{"compound": "BaMgOS", "space_group": "P6₃mc", "system": "on the lattice of BaCdOS", "method": "HSE06", "calculated energy band gap [eV]": 4.34}
{"compound": "KN₃", "space_group": "P4/mmm", "measured": "KN3 (I4/mcm): bulk modulus = 18.6 GPa (powder, X-ray equation of state)", "method": "PET-OMat-S (machine-learned potential)", "bulk modulus B0 [GPa]": 19}
{"compound": "K₂LiSb", "space_group": "F4̄3m", "method": "HSE06", "volume per atom [Å3/atom]": 30.6}
{"compound": "Al₂In₂P₃Sb", "space_group": "Pmm2", "method": "HSE06", "calculated density [g cm⁻³]": 4.149, "mean distance to the closest neighbouring atom [angstrom]": 2.473, "a-axis length [angstrom]": 4.144, "cell length b [angstrom]": 8.238, "cell parameter along the c axis [angstrom]": 5.841, "mean interatomic distance between indium and its 4 nearest neighbouring atoms [angstrom]": 2.604}
{"compound": "Nb₃Ru₄Ir", "space_group": "I4/mmm", "method": "HSE06", "volume per atom [Å3/atom]": 15.1}
{"compound": "InAl₂As₃", "space_group": "Imm2", "system": "-3.6% biaxial strain in the (001) plane, other dimensions held", "method": "HSE06", "calculated energy band gap [eV]": 1.82}
{"compound": "CdHg₂ZnTe₄", "space_group": "P4̄m2", "system": "+2% biaxial strain in the (110) plane", "method": "LDA", "remark": "without LO-TO splitting", "highest optical phonon frequency at Γ [1/cm]": 176}
{"compound": "GaSn", "space_group": "P6̄m2", "method": "PBEsol", "c-axis resistivity–mean free path product [10⁻¹⁶ Ω m²]": 5.884}
{"compound": "Mg3Sc4Rh", "space_group": "P4/mmm", "method": "r2SCAN+rVV10", "remark": "doubtful: the average over energy may be far from the value at the Fermi level itself, and can even change the other way", "average DOS within approximately ±0.2 eV of the Fermi level [states/eV per atom]": 0.809}
{"compound": "Y₃SbTe₂", "space_group": "P3̄m1", "method": "PBEsol", "intrinsic resistivity at 300 K [uOhm cm]": 31.2}
{"compound": "H₅NI₂", "space_group": "Imm2", "method": "HSE06+D3", "volume per atom [Å3/atom]": 19.9}
{"compound": "Ir₅Pt", "space_group": "Cmmm", "system": "+2% biaxial strain in the (001) plane, other dimensions held", "method": "PET-MAD-S 1.6 (machine-learned potential)", "strain-induced change in total energy [meV atom⁻¹]": 21.68, "mean in-plane normal stress in the tension-positive convention [GPa]": 11.52}
{"compound": "LaAg4Si2", "space_group": "I4/mmm", "method": "r2SCAN", "ΔEf [eV per atom]": 0.03}
{"compound": "ordered KCl₀.₂I₀.₈", "space_group": "Immm", "method": "PBEsol", "highest zone-center phonon frequency of the computed cell [1/cm]": 143.4}
{"compound": "Cu₂La₂Sb₂N", "space_group": "I4/mmm", "method": "HSE06", "average DOS within approximately ±0.2 eV of the Fermi level [states/eV per atom]": 0.414}
{"compound": "Ni3C", "space_group": "R-3c", "method": "rev-vdW-DF2", "average DOS within approximately ±0.2 eV of the Fermi level [states/eV per atom]": 0.657}
{"compound": "Sr₂HfO₃F₂", "space_group": "P4/nmm", "method": "r2SCAN", "ΔEf [eV per atom]": -3.76}
{"compound": "WAlO4", "space_group": "Cmmm", "system": "-4.5% uniaxial strain along [001]", "method": "r2SCAN+SOC", "calculated energy band gap [eV]": 0.00}
{"compound": "KTaAs₂", "space_group": "I4̄2d", "system": "-0.8% biaxial strain in the (001) plane", "method": "r2SCAN", "remark": "without LO-TO splitting", "highest optical phonon frequency at Γ [1/cm]": 301}
{"compound": "InGa3P2Sb2", "space_group": "R3m", "method": "PBEsol", "Hill shear modulus [GPa]": 31.96, "isotropic Young's modulus in the Voigt–Reuss–Hill (VRH) scheme [GPa]": 81.12, "elastic tensor component C11 [GPa]": 103.8, "elastic tensor component C12 [GPa]": 34.52, "elastic tensor component C13 [GPa]": 30.96, "elastic tensor component C33 [GPa]": 128.0}
{"compound": "ReAlSi", "space_group": "I4mm", "method": "r2SCAN", "volume per atom [Å3/atom]": 13.5}
{"compound": "GaB2NP2", "space_group": "P3m1", "method": "PBEsol+D4+SOC", "remark": "doubtful", "electron effective mass m* [m0]": 0.24}
{"compound": "orthorhombic Cd₂SnO₄", "system": "+1.2% biaxial strain in the (100) plane", "measured": "unstrained Cd2SnO4 (Pbam): volume = 12.51 Å³/atom (diffraction)", "method": "r2SCAN+SOC", "volume per atom [Å3/atom]": 12.9}
{"compound": "TiV₃C₂N₂", "space_group": "I4/mmm", "method": "r2SCAN-L", "remark": "doubtful: it includes the strain energy of another functional's geometry", "ΔEf [eV per atom]": -1.02}
{"compound": "Zn₃Si₂GeP₆", "space_group": "C2", "method": "B3LYP", "transverse wave speed cT in a polycrystalline solid [km s⁻¹]": 3.991, "Debye characteristic temperature from elastic data [K]": 483.2}
{"compound": "CoAsTe", "space_group": "Pmn2₁", "method": "r2SCAN", "a-axis length [angstrom]": 3.726, "cell length b [angstrom]": 4.959, "cell parameter along the c axis [angstrom]": 5.984, "calculated density [g cm⁻³]": 7.854, "mean distance to the closest neighbouring atom [angstrom]": 2.423}
{"compound": "PtPdAgGa", "space_group": "P4mm", "method": "r2SCAN+SOC", "calculated energy band gap [eV]": 0.00}
{"compound": "Cd3Hg3SeTe5", "space_group": "Pmm2", "method": "PET-OMat-S+D3(BJ) (machine-learned potential)", "ΔEf [eV per atom]": -0.23}
{"compound": "Sr₂MnSnO₆", "space_group": "I4/m", "system": "+1.2% biaxial strain in the (001) plane", "method": "HSE06", "maximum spin magnetic moment on a single atom [Bohr magnetons]": 2.736, "strain-induced change in total energy [meV atom⁻¹]": 3.395, "mean in-plane normal stress in the tension-positive convention [GPa]": 3.736}
{"compound": "ZrTiPd₂Cu₂Al₂", "space_group": "P4̄m2", "method": "SCAN", "ΔEf [eV per atom]": -0.70}
{"compound": "VNbWC₃", "space_group": "I4mm", "method": "PET-MAD-S 1.6 (machine-learned potential)", "elastic tensor component C44 [GPa]": 78.82, "isotropic Poisson ratio (VRH)": 0.289, "aggregate compressional wave velocity VP [km s⁻¹]": 6.760, "transverse wave speed cT in a polycrystalline solid [km s⁻¹]": 3.684, "Debye characteristic temperature from elastic data [K]": 562.4}
{"compound": "Ga₃Al₂P₂Sb₃", "space_group": "R3m", "method": "PBEsol", "volume per atom [Å3/atom]": 25.1}